formula & space group & case & method & remark & result & experiment \\
\hline
potassium iodide & Fm$\bar{3}$m, No. 225 & -1.5% uniaxial strain along [110] & PBEsol+D3(BJ) & without LO-TO splitting & highest optical phonon frequency at Γ 120 cm-1 & KI (Fm-3m): highest zone-centre phonon = 101 cm⁻¹ (film, far-infrared transmission) \\
MoTi & Cmmm, No. 65 & +2.25% shear strain between [100] and [010] & PET-OMAD-S (machine-learned potential) & without LO-TO splitting & highest optical phonon frequency at Γ 236 cm-1 & - \\
GdIr3Ga7 & R-3c & - & PBE+U & - & magnetic moment per atom 0.7 μB/atom & - \\
SnSiSSe$_3$ & P3m1, No. 156 & - & PBE+D3(BJ) & - & volumetric mass density 5.142 g/cc; mean nearest-neighbour distance 2.560 angstrom; lattice parameter along the a axis 3.599 angstrom; unit cell dimension c 11.97 angstrom; mean distance between the silicon site and the 6 closest atoms 2.464 angstrom & - \\